Computed values

With GW (G0W0@PBE), we obtain for h-BN (space group P63/mmc) (+0.75% biaxial strain in the (0001) plane) a calculated Eg^dir of 4.870 eV. As measured, BN (hexagonal (layered), P63/mmc) has a smallest direct gap of 6.42 eV (film, 300 K, photocurrent excitation spectroscopy).

Calculations on InVO4 (space group I41/a) (on the lattice of YVO4) with HSE06 yield a calculated Eg^dir of 3.172 eV.

With HSE06@PBE, we obtain for InAlPAs (space group Pmm2, #25) a calculated Eg^dir of 1.822 eV.

Calculations on Pb₂Hg₂S₃Se (space group P3m1, #156) (at 4.5 GPa) with PBEsol yield a calculated Eg^dir of 0.322 eV.

With PBEsol, we obtain for HgCd₅Te₆ (space group Cm, #8) a calculated Eg^dir of 0.369 eV.

With optB88-vdW, we obtain for yttrium oxide (space group P3̄m1, #164) (on the lattice of La2O3) a calculated Eg^dir of 3.428 eV. Experiment gives unstrained Y2O3 (Ia-3) a band gap of 5.6 eV (approximate value).

Calculations on lithium oxybromide (space group Pm3̄m, #221) (on the lattice of Li3OCl) with HSE06@PBE yield a calculated Eg^dir of 6.097 eV.

With HSE06@PBE, we obtain for Pt₂TlS₃ (space group P3̄m1, #164) (+0.75% biaxial strain in the (0001) plane) a calculated Eg^dir of 1.641 eV.